Calculated properties

Q: What does BLYP give for Mg₂HgPb in Fm-3m?
A: The GH is 4.10 GPa, the Young's modulus E in the Hill approximation is 11.79 GPa, the elastic tensor component C11 is 47.99 GPa, the elastic tensor component C12 is 24.55 GPa, the elastic tensor component C44 is 1.65 GPa and the polycrystalline Poisson's ratio ν (Hill average) is 0.439.

Q: What does vdW-DF3-opt1 give for SnSi7 in P3m1 (-2.4% uniaxial strain along [1-100])?
A: The DOS within ~0.2 eV of EF is 0.086 states/eV per atom.

Task: estimate the DFT (PBEsol) result for PbSnSSe in R3m.
Answer: elastic tensor component C44 50.39 GPa, polycrystalline Poisson's ratio ν (Hill average) 0.263, longitudinal sound velocity vl (polycrystalline) 3.781 km/s, transverse sound velocity vt of the polycrystalline aggregate 2.144 km/s and Debye temperature from elastic constants 239.6 K

Task: estimate the r2SCAN meta-GGA result for CaGa₂TiO₆ in R3.
Answer: V/N 10.7 Å^3/atom

Task: estimate the SCAN result for Ba₆In₂ON in Fm-3m.
Answer: DOS within ~0.4 eV of EF 0.827 states/eV per atom

Task: estimate the optB88-vdW result for AgAuTe2 in P3m1.
Answer: DOS within ~0.2 eV of EF 0.787 states/eV per atom and ⟨vF⟩ 4.902 10⁵ m/s

Task: estimate the LAK result for Ni₂AuIn in P4/mmm (constrained to the Pd₂AuIn lattice).
Answer: calculated band-gap energy 0.00 eV

Q: What does DFT (PBEsol) give for K2S2O5 in P21/m?
A: The cell length a is 7.014 Å, the length of lattice vector b is 6.135 Å, the c lattice constant is 7.568 Å, the D_calc is 2.315 g/cc, the mean nearest-neighbour distance is 1.770 Å and the cell angle beta (conventional cell) is 101.7 °.
In the lab, K2S2O5 (P21/m) shows a = 6.921, b = 6.16, c = 7.537 Å (single crystal, 298 K, single-crystal X-ray diffraction, on the paper's own axes) and a density of 2.3 g/cm³ (298 K).